DFT results

Task: estimate the r2SCAN meta-GGA result for CaY6ThC10 (space group P2/m).
Answer: net spin moment 0.00 μ_B/atom

Task: estimate the r2SCAN meta-GGA result for rocksaline MgMoN2.
Answer: bulk modulus 264 GPa

Q: What does r2SCAN meta-GGA give for Sc3NbN4 (space group P6_3/mmc)?
A: The V/N is 11.0 A^3/atom.

Q: What does r2SCAN meta-GGA give for the Ca2ZrO4 (001) surface (space group Pbca)?
A: The r2SCAN-calculated energy of nondissociative adsorption of H2 is -0.15 eV.

Task: estimate the r2SCAN meta-GGA result for La10Ir23 (space group P-3m1).
Answer: shear modulus G 61 GPa and elastic modulus 165 GPa

Q: What does r2SCAN meta-GGA give for the iridium monosilicide (100) surface (space group P2_13)?
A: The E_vac − EF is 4.68 eV.
In experiments on IrSi (Pnma), the work function is 5.08 eV (photoemission in UHV).

Q: What does HSE06 hybrid DFT give for LaLuTiO5 (space group Pnma)?
A: The E_compound − E_competing phases is 19 meV per atom.

Q: What does r²SCAN+rVV10 give for the Mg29In2Te32 (001) surface (space group P-42m)?
A: The VBM depth below vacuum is 4.28 eV.

Task: estimate the HSE06 hybrid DFT result for indium zinc sulfide (space group I-4).
Answer: theoretical Eg^dir 2.66 eV and theoretical energy gap including spin-orbit interaction 2.63 eV
In the lab, ZnIn2S4 (hexagonal, P63mc) shows an optical gap of 2.44 eV (powder, hydrothermal flower-like particles about 1 um across, approximate value, UV-vis diffuse reflectance). In the lab, ZnIn2S4 (phase not stated) shows a band gap of 2.4 eV.

Q: What does r2SCAN meta-GGA give for the AgScHfSe2S2 (102) surface (space group P4_122) (remark: may be polar)?
A: The γ_surf is 0.69 J/m^2.

Q: What does r2SCAN meta-GGA give for Ru5ZnAl7 (space group P-1)?
A: The theoretical band-gap energy is 0.00 eV.

Q: What does r2SCAN meta-GGA give for wolframite-type ScNbO4 (space group P2/c)?
A: The V/N is 11.6 A^3/atom.